Computed values

CuGaOS in P21/c by MS2 (remark: doubtful: it includes the strain energy of another functional's geometry) → formation energy from the elements -0.9 eV/atom
C4Cl3CoO4Si in R3, rhombohedral, external pressure of 3 GPa by LDA → average electron effective mass 5.82 m0
V3B4 in Immm, orthorhombic, under uniaxial strain of -1.5% in the [001] direction by GGA-PBEsol → volume 8 Å3/atom [expt.: unstrained V3B4 (Immm): volume = 8.52 Å³/atom (diffraction)]
BaPt2Si in P63/mmc, hexagonal by r²SCAN (remark: without LO-TO splitting) → top zone-centre optical mode 291 cm⁻¹
BaMoO4 (barium molybdate(VI)) in I41/a, tetragonal, external pressure of 16 GPa by DSH → computed band-gap energy 6.6 eV [expt.: BaMoO4 (scheelite, I41/a) at ambient pressure: optical gap = 4.47 eV (powder, ball-milled 30 min at 850 rpm, crystallite size 27 nm, UV-Vis absorption)]
AgFeBr2I2 in C2, monoclinic by r²SCAN → volume 37 Å3/atom
Hf4Co2Cu in R-3m, rhombohedral, under uniaxial strain of +2.4% in the [0001] direction by r²SCAN → electronic density of states near the Fermi level (within about 0.2 eV) 0.871 states/eV per atom, E(ε) − E(0) 2.863 meV atom⁻¹, σ_uniaxial (tensile > 0) 2.111 GPa
Ni2GaSnAl in Cm, monoclinic by optB88-vdW (remark: doubtful: it includes the strain energy of another functional's geometry) → ΔE relative to the P2/m configuration -12.04 meV atom⁻¹
C14H10N4O4 in P-1, at 1 GPa by r2SCAN+D3(BJ) → volume 9 Å3/atom [expt.: C14H10N4O4 (P-1) at ambient pressure: volume = 10.53 Å³/atom (298 K, diffraction)]
Ge3O4 in Pbam, orthorhombic by GGA-PBEsol → Hill shear modulus 32.75 GPa, Hill-averaged Young's modulus 85.42 GPa, polycrystalline Poisson's ratio ν (Hill average) 0.304, longitudinal acoustic velocity (polycrystalline average) 4.731 km s⁻¹, speed of sound (shear waves, polycrystal) 2.510 km s⁻¹
Fe3SnTe2 in P63/mmc, hexagonal by r2SCAN+rVV10 → electronic density of states near the Fermi level (within about 0.4 eV) 0.600 states/eV per atom, spin polarisation of the electronic states near the Fermi level -35.33 %, Hill shear modulus 17.58 GPa, Hill-averaged Young's modulus 46.38 GPa, elastic modulus C11 112.4 GPa, elastic modulus C12 78.40 GPa
Be2SnSiPAs3 in P1, triclinic by HSE → volume 20 Å3/atom
Tl2LiAgBr2Cl2 in Pmm2, orthorhombic by CAM-B3LYP → computed band-gap energy 5.7 eV
LaInOSe2 in Aem2, orthorhombic by GGA-PBEsol → volume 22 Å3/atom
Mg3CdSn2O6 in P4mm, tetragonal by r2SCAN+rVV10 → volume 16 Å3/atom
Pt3PdNi4 in P4mm, tetragonal by PET-OMat-S (machine-learned potential) → elastic modulus C44 107.4 GPa, polycrystalline Poisson's ratio ν (Hill average) 0.330, longitudinal acoustic velocity (polycrystalline average) 4.622 km s⁻¹, speed of sound (shear waves, polycrystal) 2.327 km s⁻¹, Debye temperature from elastic constants 328.2 K